| crystal | space group | theory | volume per atom [Å³ per atom] | lab value |
|---|---|---|---|---|
| filled skutterudite LaFe4As12 | Im-3 | r²SCAN | 16.9 | - |
| K2CuBi | Cmcm | r2SCAN+rVV10 | 33.1 | - |
| Li2NbH7 | P2_1/m | r²SCAN | 8.2 | - |
| LiCa6Al | I4/mmm | r²SCAN | 35.3 | - |
| Sc2FeZn | P4/mmm | r²SCAN | 17.7 | - |
| Cs2KCuF6 double perovskite | - | r²SCAN | 17.9 | - |
| LiZr2Tl | P4/mmm | r²SCAN | 20.7 | - |
| NaSrCrF6 | P21/c | r2SCAN+U | 13.7 | volume = 13.76 Å³/atom (diffraction) |
| ThSbSe | P4/nmm | r²SCAN | 26.9 | - |
| vacancy-ordered double perovskite cesium hafnium chloride | - | HSEsol | 31.3 | - |
| TaTe2 | R-3m | r2SCAN+D3 | 27.2 | TaTe2 (C2/m): volume = 26.32 Å³/atom (diffraction) |
| Ta2CN | R-3m | r²SCAN | 11.0 | - |
| ferrous phosphate | P2_1/c | HSE | 13.1 | volume = 11.48 Å³/atom (10 K, diffraction) |
| La3HfBi5 | P63/mcm | r²SCAN | 30.7 | volume = 29.77 Å³/atom (293 K, diffraction) |
| bismuth tellurobromide | P3m1 | r2SCAN+D4 | 35.6 | - |
| Ti4Ta7C7F2 | P3m1 | r2SCAN+rVV10 | 12.1 | - |